First-principles data

Compound  Space group  Case  Functional  Remark  Result  lab value
K<sub>5</sub>AuIBr<sub>3</sub>  Cm, #8  -  r2SCAN  -  mean electron effective mass 0.92 electron masses  -
chromium(III) nitride  P-6m2, #187  -  PBEsol  -  bulk modulus 392 GPa  CrN (Pnma): bulk modulus = 262 GPa (powder, 295 K, synchrotron XRD in a diamond-anvil cell)
Ge<sub>2</sub>InSbSe<sub>5</sub>  R3m, #160  -  rVV10  -  density 5.403 g/cm³; mean distance to the nearest neighbour 2.756 Å; lattice constant a 4.043 Å; lattice constant c 50.60 Å; mean distance from the In site to its 6 nearest neighbours 2.866 Å  -
Ag<sub>4</sub>CuAl<sub>5</sub>  P4/mmm, #123  -  PBEsol  -  volume 15.6 Å³ per atom  -
BeCdSe<sub>2</sub>  P-4m2, #115  on the lattice of BeZnSe2  r²SCAN50  -  calculated smallest direct gap 5.581 eV  -
LaRu<sub>2</sub>SiGeN  I4mm, #107  -  LDA  -  density of states within about 0.4 eV of the Fermi level 0.452 states/eV per atom  -
ordered Ba<sub>0.5</sub>Sr<sub>0.5</sub>NbO<sub>3</sub>  Fm-3m, #225  -  LDA  -  volume 12.8 Å³ per atom  -
ordered In<sub>0.8</sub>Ga<sub>0.2</sub>As<sub>0.2</sub>Sb<sub>0.8</sub>  R3m, #160  at 4.5 GPa  r2SCAN  -  volume 30.1 Å³ per atom  -
YZr2N3  I4/mmm  -1% biaxial strain in the (001) plane  r2SCAN  -  strain normal to the (001) plane 0.463 %  -
Ag<sub>2</sub>Au  I4/mmm, #139  +3% biaxial strain in the (001) plane  EAM (force field)  -  energy relative to the unstrained cell 7.416 meV/atom; mean in-plane stress, positive in tension 2.102 GPa  -
SrMnSnSb  Cmcm  -  LDA  -  density of states within about 0.4 eV of the Fermi level 0.773 states/eV per atom; spin polarisation near the Fermi level -34.17 %; largest spin moment on one atom 3.414 μB  -
InGaScAsS<sub>3</sub>  Cm, #8  -  evGW@r²SCAN  -  calculated band gap 2.14 eV  -
Ga<sub>4</sub>BP<sub>4</sub>Sb  R3m, #160  at 3 GPa  LDA  -  density of states within about 0.2 eV of the Fermi level 0.115 states/eV per atom  -
MnCuGa  P6<sub>3</sub>/mmc, #194  +2.4% biaxial strain in the (11-20) plane, other dimensions held  PBEsol  -  density of states within about 0.2 eV of the Fermi level 0.616 states/eV per atom; spin polarisation near the Fermi level -36.04 %; largest spin moment on one atom 3.073 μB; energy relative to the unstrained cell 13.54 meV/atom; mean in-plane stress, positive in tension 6.528 GPa  -
Cu4TiTe4  I-42m  -  PBEsol  -  shear modulus (Hill average) 29.06 GPa; Young's modulus (Hill average) 75.68 GPa; elastic constant C11 89.67 GPa; elastic constant C12 47.31 GPa; elastic constant C13 50.41 GPa; elastic constant C33 99.92 GPa  -
zinc-blende cadmium monosulfide  F-43m, #216  +1% uniaxial strain along [001], other dimensions held  TASK  -  calculated smallest direct gap 2.574 eV  unstrained CdS (zincblende, F-43m): band gap = 2.4 eV (300 K, direct)
BaCuGe3  Fmm2  -  SOGGA11  -  density of states within about 0.4 eV of the Fermi level 0.270 states/eV per atom  -
Sc<sub>2</sub>AlN<sub>3</sub>  C2/m, #12  -  HSE06  without LO-TO splitting  highest zone-center phonon frequency 779 cm⁻¹  -
TaAu<sub>3</sub>Al<sub>2</sub>  P4/mmm, #123  -  revTPSS  -  formation energy -0.22 eV per atom  -
BiCu<sub>2</sub>Sn<sub>4</sub>  R-3m, #166  -  r²SCAN+SOC  -  formation energy 0.12 eV per atom  -
Fe<sub>2</sub>ZnGaAl<sub>2</sub>  Amm2, #38  -  r2SCAN  -  density of states within about 0.4 eV of the Fermi level 0.619 states/eV per atom  -
caesium calcium iodide  Cmcm, #63  -  WC  -  calculated smallest direct gap 3.519 eV  -
TiSiC<sub>2</sub>  R3m, #160  +1% biaxial strain in the (0001) plane  PBEsol  without LO-TO splitting  highest zone-center phonon frequency 802 cm⁻¹  -
Ag2AuZn3  R-3m  -  MACE-MPA-0 (machine-learned potential)  -  formation energy -0.10 eV per atom  -
LiNi3  Pm-3m  -  PET-OMat-S (machine-learned potential)  -  volume 10.7 Å³ per atom  -
InGa2Al3As4Sb2  Cm  +3% uniaxial strain along [100], other dimensions held  r2SCAN  -  mean distance to the nearest neighbour 2.538 Å; shortest distance from Sb to its first shell of neighbours 2.607 Å; longest distance from Sb to its first shell of neighbours 2.817 Å  -
TiCr2SiC4  P3m1  -  AM05  -  formation energy 0.21 eV per atom  -
GaAl<sub>3</sub>As<sub>3</sub>Bi  R3m, #160  -  r2SCAN  without LO-TO splitting  highest zone-center phonon frequency 370 cm⁻¹  -
K<sub>2</sub>HfTeO<sub>6</sub>  Fm-3m, #225  -2.4% uniaxial strain along [001]  PBEsol  -  energy relative to the unstrained cell 9.006 meV/atom; uniaxial stress, positive in tension -9.718 GPa  -
ordered In<sub>0.25</sub>Ga<sub>0.25</sub>Al<sub>0.5</sub>P<sub>0.5</sub>Sb<sub>0.5</sub>  P2, #3  -1.2% biaxial strain in the (001) plane  HSE06  -  lowest optical phonon at the zone centre (negative if imaginary) 60.75 cm⁻¹  -
TiV2CN2  P3m1  -  PBEsol  -  formation energy -0.98 eV per atom  -
zinc silicon nitride  I-42d, #122  at 5 GPa  HSE06  -  calculated band gap 4.67 eV  -